DFT results

crystal	symmetry	case	method	result	observed
TiWZn6 intermetallic	P4/mmm	+2% biaxial strain in the (001) plane	LDA	lattice constant a 3.849 Å; lattice constant c 7.466 Å; density 9.366 g/cm³; mean distance to the nearest neighbour 2.680 Å; shortest distance from Zn to its first shell of neighbours 2.680 Å; longest distance from Zn to its first shell of neighbours 2.722 Å	-
Ni8GeSi7	Pm	+1.5% biaxial strain in the (100) plane	r2SCAN	lattice constant a 5.094 Å; lattice constant b 3.378 Å; lattice constant c 11.38 Å; density 6.263 g/cm³; mean distance to the nearest neighbour 2.278 Å; shortest distance from Ni to its first shell of neighbours 2.266 Å	-
Si5C7	Amm2	at 0.5 GPa	rev-vdW-DF2	lattice constant a 6.721 Å; lattice constant b 2.833 Å; lattice constant c 16.36 Å; density 2.393 g/cm³; mean distance to the nearest neighbour 1.668 Å; shortest distance from C to its first shell of neighbours 1.437 Å	-
Ti2CrN3	P-3m1	+1.5% uniaxial strain along [0001]	PBE	lattice constant a 2.989 Å; lattice constant c 7.289 Å; density 5.588 g/cm³; mean distance to the nearest neighbour 2.102 Å; shortest distance from Ti to its first shell of neighbours 2.123 Å; longest distance from Ti to its first shell of neighbours 2.128 Å	-
D023 zirconium trialuminide	I4/mmm	at 6 GPa	r2SCAN	lattice constant a 3.935 Å; lattice constant c 16.92 Å; density 4.365 g/cm³; mean distance to the nearest neighbour 2.784 Å; shortest distance from Al to its first shell of neighbours 2.782 Å; longest distance from Al to its first shell of neighbours 2.965 Å	ZrAl3 (I4/mmm) at ambient pressure: density 4.098 g/cm³ (X-ray density); ZrAl3 (ZrAl3 type (D0_23), I4/mmm) at ambient pressure: a = 4.01, c = 17.29 Å
potassium aluminum molybdate	P-3m1	at 1.5 GPa	PBEsol	lattice constant a 5.530 Å; lattice constant c 6.832 Å; density 3.542 g/cm³; mean distance to the nearest neighbour 1.849 Å; shortest distance from Mo to its first shell of neighbours 1.728 Å; longest distance from Mo to its first shell of neighbours 1.775 Å	KAlMo2O8 (P-3m1) at ambient pressure: a = 5.545, c = 7.07 Å, density 3.42 g/cm³ (directly measured density)
Ti7CN6	R-3m	-1.2% uniaxial strain along [0001]	PBE	lattice constant a 3.022 Å; lattice constant c 51.06 Å; density 5.317 g/cm³; mean distance to the nearest neighbour 2.121 Å; shortest distance from N to its first shell of neighbours 2.119 Å; longest distance from N to its first shell of neighbours 2.153 Å	-
BaYMn2O5	P4/mmm	no spin	PBEsol	lattice constant a 3.798 Å; lattice constant c 7.176 Å; density 6.675 g/cm³; mean distance to the nearest neighbour 2.043 Å	-
Si2CGe	Pmn21	+1.5% biaxial strain in the (001) plane	PBEsol	lattice constant a 3.348 Å; lattice constant b 6.495 Å; lattice constant c 5.547 Å; density 3.877 g/cm³; mean distance to the nearest neighbour 2.040 Å; shortest distance from C to its first shell of neighbours 1.936 Å	-
ScAuNAs	R3m	at 3 GPa	PBEsol	lattice constant a 3.567 Å; lattice constant c 19.59 Å; density 7.632 g/cm³; mean distance to the nearest neighbour 2.142 Å; mean distance from the Sc site to its first shell of neighbours 1.965 Å	-
GeSi3	Cm	+0.5% uniaxial strain along [100]	PBEsol	lattice constant a 20.28 Å; lattice constant b 3.888 Å; lattice constant c 6.731 Å; density 3.127 g/cm³; mean distance to the nearest neighbour 2.366 Å; shortest distance from Si to its first shell of neighbours 2.353 Å	-
TiTa intermetallic	P3m1	-	PBEsol	lattice constant a 2.886 Å; lattice constant c 14.48 Å; density 10.91 g/cm³; mean distance to the nearest neighbour 2.870 Å; shortest distance from Ti to another atom 2.836 Å	-
TaSiCSn	Pmm2	-2.4% biaxial strain in the (001) plane	PBEsol	lattice constant a 2.897 Å; lattice constant b 2.973 Å; lattice constant c 7.394 Å; density 8.860 g/cm³; mean distance to the nearest neighbour 2.122 Å; shortest distance from Sn to its first shell of neighbours 2.158 Å	-
NbMo2 intermetallic	Fmmm	-	PBE	lattice constant a 3.205 Å; lattice constant b 4.565 Å; lattice constant c 13.51 Å; density 9.570 g/cm³; mean distance to the nearest neighbour 2.730 Å	-
orthorhombic lanthanum dititanate	Cmc21	-	PBE	lattice constant a 3.908 Å; lattice constant b 25.85 Å; lattice constant c 5.674 Å; density 5.627 g/cm³; mean distance to the nearest neighbour 1.983 Å; shortest distance from O to its first shell of neighbours 1.777 Å	La2Ti2O7 (monoclinic layered perovskite, P21): density 5.78 g/cm³ (theoretical density from unit cell)
WMoSe2Te2	P3m1	-	r2SCAN+D3(BJ)	lattice constant a 3.415 Å; lattice constant c 13.60 Å; density 8.379 g/cm³; mean distance to the nearest neighbour 2.598 Å	-
indium aluminum arsenide (InAl3As4)	Cm	+2% uniaxial strain along [001]	PBEsol	lattice constant a 13.49 Å; lattice constant b 4.060 Å; lattice constant c 7.217 Å; density 4.225 g/cm³; mean distance to the nearest neighbour 2.479 Å; shortest distance from In to its first shell of neighbours 2.597 Å	-
niobium molybdenum sulfide (NbMoS4)	P-3m1	+1.6% biaxial strain in the (0001) plane	r2SCAN+D3(BJ)	lattice constant a 3.302 Å; lattice constant c 24.30 Å; density 4.591 g/cm³; mean distance to the nearest neighbour 2.447 Å; shortest distance from S to its first shell of neighbours 2.432 Å; longest distance from S to its first shell of neighbours 2.465 Å	-
SiGeO4	I41md	-	PBEsol	lattice constant a 6.099 Å; lattice constant c 5.568 Å; density 5.283 g/cm³; mean distance to the nearest neighbour 1.788 Å; shortest distance from Ge to its first shell of neighbours 1.869 Å; longest distance from Ge to its first shell of neighbours 1.882 Å	-
Fe5Co2PdNi2 intermetallic	P4/mmm	at 4 GPa	PBE	lattice constant a 2.959 Å; lattice constant c 13.51 Å; density 8.715 g/cm³; mean distance to the nearest neighbour 2.468 Å; shortest distance from Pd to its first shell of neighbours 2.627 Å; longest distance from Pd to its first shell of neighbours 2.959 Å	-
bismuthinite (bismuth(III) sulfide)	Pnma	+1.2% biaxial strain in the (001) plane	r2SCAN+D3(BJ)	lattice constant a 11.49 Å; lattice constant b 4.029 Å; lattice constant c 10.98 Å; density 6.716 g/cm³; mean distance to the nearest neighbour 2.655 Å; shortest distance from S to its first shell of neighbours 2.604 Å	Bi2S3 (Pnma): a = 11.269, b = 3.972, c = 11.129 Å (diffraction, on the paper's own axes); unstrained Bi2S3 (bismuthinite, stibnite type, Pnma): density 6.8081 g/cm³ (299 K, X-ray diffraction)
ZrMoCN	P-3m1	+1.5% biaxial strain in the (0001) plane	PBEsol	lattice constant a 3.069 Å; lattice constant c 11.32 Å; density 7.666 g/cm³; mean distance to the nearest neighbour 2.231 Å; shortest distance from Zr to its first shell of neighbours 2.314 Å; longest distance from Zr to its first shell of neighbours 2.356 Å	-
rubidium indium vanadium oxide (Rb2In2V2O7)	P-31m	-	PBE+U	lattice constant a 5.505 Å; lattice constant c 7.359 Å	-
CsO	Immm	at 1 GPa	PBE	lattice constant a 4.335 Å; lattice constant b 6.460 Å; lattice constant c 7.551 Å; density 4.677 g/cm³; mean distance to the nearest neighbour 2.235 Å; shortest distance from Cs to its first shell of neighbours 2.956 Å	CsO (Immm) at ambient pressure: density 4.74 g/cm³ (powder, X-ray density); CsO (Immm): a = 4.322, b = 6.43, c = 7.517 Å (diffraction, on the paper's own axes)
tantalum niobium oxide (Ta3NbO10)	Pm	-3.6% biaxial strain in the (001) plane	PBEsol	lattice constant a 6.557 Å; lattice constant b 3.722 Å; lattice constant c 7.736 Å; density 7.086 g/cm³; mean distance to the nearest neighbour 1.903 Å; shortest distance from O to its first shell of neighbours 1.869 Å	-
CoPd	Pmmn	-	PBEsol	lattice constant a 2.637 Å; lattice constant b 3.545 Å; lattice constant c 5.425 Å; density 10.83 g/cm³; mean distance to the nearest neighbour 2.499 Å; shortest distance from Co to its first shell of neighbours 2.488 Å	-
zirconium tin sulfide (ZrSnS4)	-	2D form, +2% uniaxial strain in its plane, at right angles to a shortest lattice vector	PBE	lattice constant a 3.666 Å; lattice constant b 6.606 Å; mean distance to the nearest neighbour 2.569 Å; height between the outermost atoms 2.901 Å; shortest distance from S to its first shell of neighbours 2.565 Å; longest distance from S to its first shell of neighbours 2.673 Å	-
Co2CuAl2	R-3m	-1.2% biaxial strain in the (0001) plane	PBE	lattice constant a 2.652 Å; density 6.233 g/cm³; mean distance to the nearest neighbour 2.476 Å; longest distance from Co to its first shell of neighbours 2.652 Å	-
ε-FeSi	P213	-	PBE	lattice constant a 4.464 Å; density 6.267 g/cm³; mean distance to the nearest neighbour 2.286 Å; shortest distance from Fe to another atom 2.286 Å	a = 4.489 Å (B20, 298 K), density 6.1 g/cm³ (300 K)
rock-salt potassium bromide	Fm-3m	at 3 GPa	r2SCAN	lattice constant a 6.320 Å; density 3.132 g/cm³; mean distance to the nearest neighbour 3.160 Å; shortest distance from K to its first shell of neighbours 3.160 Å; longest distance from K to its first shell of neighbours 3.160 Å; change in volume -12.54 %	KBr (NaCl type, Fm-3m) at ambient pressure: a = 6.6 Å (298 K); KBr (rocksalt, Fm-3m) at ambient pressure: density 2.75 g/cm³
titanium dioxide	P3121	-	PBEsol	lattice constant a 5.712 Å; lattice constant c 6.273 Å; density 2.244 g/cm³; mean distance to the nearest neighbour 1.808 Å	TiO2 (phase not stated): density 4.1 g/cm³
TaW intermetallic	Cmmm	-	PBEsol	lattice constant a 3.206 Å; lattice constant b 4.565 Å; lattice constant c 4.516 Å; density 18.33 g/cm³; mean distance to the nearest neighbour 2.769 Å; shortest distance from W to its first shell of neighbours 2.769 Å	-